Computed values

Q: What does HSE06 hybrid DFT give for the (001) surface plane of low cristobalite (SiO2) (film thickness 7.0 Å)?
A: The CBM depth below vacuum is 3.97 eV.
In experiments on SiO2 (amorphous), the electron affinity is 0.9 eV (300 K, approximate).

Q: What does r2SCAN+D3(BJ) give for the (10-10) surface plane of hexagonal HgZnSe2 [P6_3mc] (film thickness 10.8 Å)?
A: The CBM depth below vacuum is 4.69 eV.

Task: estimate the DFT-LDA result for neutral antisite S on the Mo sublattice (S_Mo) (site 1 of 2) in trigonal SnMoS2Se2 [P3m1] (simulation box of 36 atoms).
Answer: N(E) within ~0.4 eV of EF 0.307 states/eV per atom

Task: estimate the r2SCAN meta-GGA result for Ir replacing Ru (Ir_Ru) in filled skutterudite LaRu4P12 (site fraction 1/8).
Answer: N(E) within ~0.4 eV of EF 0.176 states/eV per atom

Q: What does PET-MAD-S 1.6 (machine-learned potential) give for wurtzite CdS?
A: The mean atomic volume is 25.4 Å^3/atom.
Experimentally, CdS (P63mc) has a volume of 25.12 Å³/atom (diffraction).

Q: What does DFT (PBEsol) give for the (10-10) surface of LaPd2In [P63/mmc] (12.0 Å film)?
A: The N(E) within ~0.2 eV of EF is 0.621 states/eV per atom.

Task: estimate the DFT (PBEsol) result for a neutral K vacancy in perovskite KMgF3 [Pm-3m] (40-atom cell) (remark: doubtful).
Answer: cell spin magnetic moment 0.204 μB and highest spin magnetic moment among all atomic sites 0.008 μB

Task: estimate the DFT-LDA result for tetragonal CsFe2As2 [I4/mmm].
Answer: net spin moment 0.32 μ_B/atom

Q: What does r2SCAN+rVV10 give for the (001) surface plane of B1 AgCl (film thickness 16.3 Å) (remark: doubtful: it includes the strain energy of another functional's geometry)?
A: The surface energy per unit area is 0.38 J/m^2.

Task: estimate the DFT-LDA result for the (10-10) surface plane of hexagonal TaN [P6_3/mmc] (film thickness 10.1 Å) (remark: doubtful: it includes the strain energy of another functional's geometry).
Answer: surface energy per unit area 2.48 J/m^2

Q: What does SevenNet-l3i5 (machine-learned potential) give for the (010) surface plane of monoclinic PdNiSi2 [P2_1/m] (film thickness 5.1 Å)?
A: The surface energy per unit area is 1.40 J/m^2.

Q: What does DFT (PBEsol) give for a neutral Ni interstitial in CoNi2Si6 [Immm] (36-atom cell)?
A: The largest displacement magnitude among host-lattice atoms is 0.097 Å.

Q: What does PBEsol0 give for the (11-20) surface plane of rhombohedral NaCrSe2 [R-3m] (film thickness 7.4 Å)?
A: The calculated VBM–CBM gap is 1.68 eV.

Q: What does DFT (PBEsol) give for a neutral Al vacancy (V_Al) in zinc-blende AlP (simulation box of 54 atoms)?
A: The average nearest-neighbor outward relaxation at the defect site is -0.062 Å and the largest displacement magnitude among host-lattice atoms is 0.062 Å.

Q: What does DFT (PBE) give for rhombohedral Al4PAsSb2 [R3m]?
A: The lattice parameter a is 4.190 Å and the c-axis lattice parameter is 41.14 Å.

Task: estimate the DFT (PBE) result for the (010) surface plane of monoclinic NbVO5 [Cm] (film thickness 9.2 Å).
Answer: calculated VBM–CBM gap 1.69 eV

Q: What does DFT (PBEsol) give for the (11-20) surface plane of trigonal TaSi3C2Ge2 [P3m1] (film thickness 6.7 Å)?
A: The WF is 4.76 eV.

Task: estimate the revPBE result for the (11-20) surface plane of hexagonal Ag3In [P-6m2] (film thickness 4.6 Å).
Answer: surface energy per unit area 0.65 J/m^2

Q: What does MACE-MPA-0 (machine-learned potential) give for a neutral Se vacancy (V_Se) in tetragonal CsSeO4 [I4_1/amd] (relative to the pure elements, supercell of 24 atoms)?
A: The E_f is 0.52 eV.

Q: What does DFT (PBE) give for Ge substituting for Sn (site 1 of 2) in Ag5CuSn2 [Pmm2] (12.5% Ge) (remark: doubtful)?
A: The N(E) within ~0.4 eV of EF is 0.286 states/eV per atom.

Q: What does r2SCAN meta-GGA give for tetragonal LaPt2Si2 [P4/nmm]?
A: The N(E) within ~0.2 eV of EF is 0.468 states/eV per atom.

Task: estimate the HSE06@PBE result for the (110) surface plane of rock-salt LiCl (film thickness 3.6 Å).
Answer: CBM depth below vacuum 1.56 eV

Task: estimate the DFT (PBE) result for NaCrO2 [C2/m].
Answer: lattice parameter a 5.136 Å, b 3.018 Å and c-axis lattice parameter 5.652 Å

Q: What does DFT (PBE) give for the (110) surface plane of orthorhombic TiNbSi4 [F222] (film thickness 6.3 Å)?
A: The mean nearest-neighbour (NN) spacing is 2.459 Å, the extent of the slab's atomic coordinates along the surface normal is 5.654 Å and the minimum atomic pair distance r_min is 2.392 Å.